According to r²SCAN+U, Co(VO)$_2$(PO$_4$)$_2$·4H$_2$O (I4/m, #87) (remark: the magnetic order is undecided) has a largest atomic moment of 2.62 μB, a magnetisation of 0.00 T and a lead of parallel spins over the best other order of 0.0 meV per magnetic atom.
At the r²SCAN+rVV10 level, RbTi(CO3)2 (P63/mmc) shows a largest atomic moment of 0.68 μB, a magnetisation of 0.00 T and a lead of parallel spins over the best other order of -4 meV per magnetic atom.
At the r²SCAN+U+rVV10 level, InCrF$_3$ (P3$_1$21, #152) shows a largest atomic moment of 3.10 μB, a magnetisation of 0.62 T and a lead of parallel spins over the best other order of 1.6 meV per magnetic atom.
According to r²SCAN+U, MgFeTi$_4$O$_{10}$ (Amm2, #38) has a largest atomic moment of 3.40 μB, a magnetisation of 0.00 T and a lead of parallel spins over the best other order of -12 meV per magnetic atom.
At the r²SCAN level, KNaCr2O4 (Imma) shows a largest atomic moment of 2.56 μB, a magnetisation of 0.79 T and a lead of parallel spins over the best other order of 1 meV per magnetic atom.
According to r²SCAN+rVV10, Li$_2$Rh$_3$ (Pnma, #62) (remark: the magnetic order is undecided) has a largest atomic moment of 0.82 μB, a magnetisation of 0.31 T, a size of the spin polarisation at Fermi level of 22 % and a lead of parallel spins over the best other order of 3 meV per magnetic atom.
According to PBE, LaMnSi (P4/nmm) has a largest atomic moment of 1.89 μB, a magnetisation of 0.35 T, a size of the spin polarisation at Fermi level of 68 % and a lead of parallel spins over the best other order of 7 meV per magnetic atom. When it is measured, the ordered moment is 3.27 μB (powder, for Mn, 1.4 K, neutron diffraction) and the saturation moment per atom is 0.08 μB (PbFCl type).
According to r²SCAN, NaTcO$_3$ (Pnma, #62) has a largest atomic moment of 0.74 μB, a magnetisation of 0.00 T, a size of the spin polarisation at Fermi level of 0.0 % and a lead of parallel spins over the best other order of -53 meV per magnetic atom.
At the r²SCAN level, Ba$_2$Mn$_2$P$_2$O (R-3m, #166) shows a largest atomic moment of 3.86 μB, a magnetisation of 0.00 T, a size of the spin polarisation at Fermi level of 0.0 % and a lead of parallel spins over the best other order of -350 meV per magnetic atom.
At the r²SCAN+rVV10 level, MnSnSe$_2$Cl (C2/m, #12) shows a largest atomic moment of 4.35 μB, a magnetisation of 0.41 T, a size of the spin polarisation at Fermi level of 33 % and a lead of parallel spins over the best other order of 40 meV per magnetic atom.
At the r²SCAN+U level, PbMn$_3$O$_4$ (I-42m, #121) (remark: the magnetic order is undecided) shows a largest atomic moment of 4.02 μB, a magnetisation of 0.00 T and a lead of parallel spins over the best other order of -114 meV per magnetic atom.
At the r²SCAN level, LiFeTiO4 (Imma) shows a largest atomic moment of 3.87 μB, a magnetisation of 0.00 T and a lead of parallel spins over the best other order of -44 meV per magnetic atom. In experiments on LiFeTiO4 (spinel, Fd-3m), the saturation moment per atom is 0.011 μB (not the sample quenched from 1000 C).
According to r²SCAN+U, Ba$_4$CoO$_5$ (R-3m, #166) has a largest atomic moment of 2.35 μB and a magnetisation of 0.00 T.
According to PBE, Al₃Pd₂U (P6/mmm, no. 191) has a largest atomic moment of 2.16 μB, a magnetisation of 0.00 T, a size of the spin polarisation at Fermi level of 0.0 % and a lead of parallel spins over the best other order of -51 meV per magnetic atom. In the lab, it shows an ordered moment of 0.85 μB (hexagonal, for U).
At the r²SCAN+rVV10 level, rutile MnF$_2$ shows a largest atomic moment of 4.20 μB, a magnetisation of 0.00 T and a lead of parallel spins over the best other order of -34 meV per magnetic atom. When it is measured, the ordered moment is 5 μB (rutile, for Mn).
At the r²SCAN level, Na$_4$CoH$_6$ (Im-3m, #229) shows a largest atomic moment of 0.49 μB, a magnetisation of 0.00 T, a size of the spin polarisation at Fermi level of 0.0 % and a lead of parallel spins over the best other order of -10 meV per magnetic atom.
According to r²SCAN, MnFeIrO$_4$ (Imma, #74) has a largest atomic moment of 3.84 μB, a magnetisation of 0.00 T, a size of the spin polarisation at Fermi level of 100 % and a lead of parallel spins over the best other order of -177 meV per magnetic atom.
At the PBE level, Fe$_2$Be (I4/mcm, #140) shows a largest atomic moment of 2.12 μB, a magnetisation of 1.58 T, a size of the spin polarisation at Fermi level of 36 % and a lead of parallel spins over the best other order of 105 meV per magnetic atom.
According to r²SCAN+U, Na$_2$Fe$_2$MoO$_5$ (P-1, #2) has a largest atomic moment of 3.95 μB, a magnetisation of 0.97 T and a lead of parallel spins over the best other order of -36.9 meV per magnetic atom.
At the r²SCAN level, Ni$_2$O$_2$F (P-1, #2) shows a largest atomic moment of 1.58 μB, a magnetisation of 0.00 T and a lead of parallel spins over the best other order of -8.6 meV per magnetic atom.
According to r²SCAN, Mn2RhPt (I4/mmm) has a largest atomic moment of 3.91 μB, a magnetisation of 0.00 T, a size of the spin polarisation at Fermi level of 0.0 % and a lead of parallel spins over the best other order of -12 meV per magnetic atom.
At the r²SCAN+U level, La$_3$Mn$_2$NbO$_9$ (P-3m1, #164) shows a largest atomic moment of 4.00 μB, a magnetisation of 0.00 T and a lead of parallel spins over the best other order of -48 meV per magnetic atom.
According to r²SCAN, CsMnVO$_4$ (F-43m, #216) has a largest atomic moment of 3.77 μB, a magnetisation of 0.00 T and a lead of parallel spins over the best other order of -17 meV per magnetic atom.
According to r²SCAN, ThMn2P2 (P21/m) has a largest atomic moment of 3.28 μB, a magnetisation of 0.00 T, a size of the spin polarisation at Fermi level of 0.0 % and a lead of parallel spins over the best other order of -118.5 meV per magnetic atom.
At the PBE level, TaMnGe (P-62m, #189) shows a largest atomic moment of 2.01 μB and a size of the spin polarisation at Fermi level of 19 %.
According to r²SCAN, MnSeO4 (Cmcm) has a largest atomic moment of 4.14 μB, a magnetisation of 0.00 T and a lead of parallel spins over the best other order of -21 meV per magnetic atom. In experiments on MnSeO4 (Cmcm), the ordered moment is 4.76 μB (α, NiSO4 type, for Mn, 5 K, neutron diffraction).
At the r²SCAN level, Ni4BeAs (P4/nmm) (remark: the magnetic order is undecided) shows a largest atomic moment of 0.26 μB, a magnetisation of 0.00 T, a size of the spin polarisation at Fermi level of 0.0 % and a lead of parallel spins over the best other order of -1 meV per magnetic atom.
According to r²SCAN, HgFe2S4 (P-42m) has a largest atomic moment of 3.42 μB, a magnetisation of 0.00 T and a lead of parallel spins over the best other order of -485 meV per magnetic atom.
At the r²SCAN level, TlCr$_3$V$_2$S$_8$ (Cm, #8) shows a largest atomic moment of 2.71 μB, a magnetisation of 0.00 T and a lead of parallel spins over the best other order of -16 meV per magnetic atom.
At the r²SCAN+U+rVV10 level, Mn$_4$Ti$_7$O$_{16}$ (P-1, #2) shows a largest atomic moment of 3.99 μB, a magnetisation of 0.00 T and a lead of parallel spins over the best other order of -28 meV per magnetic atom.
According to r²SCAN, Tb2CuGe4O12 (P-1) (remark: 4f moments left out; the magnetic order is undecided) has a largest atomic moment of 0.71 μB, a magnetisation of 0.00 T and a lead of parallel spins over the best other order of 0.0 meV per magnetic atom.
According to r²SCAN, Fe2ZrSb (Fm-3m) has a largest atomic moment of 1.84 μB, a magnetisation of 0.00 T, a size of the spin polarisation at Fermi level of 0.0 % and a lead of parallel spins over the best other order of -91 meV per magnetic atom.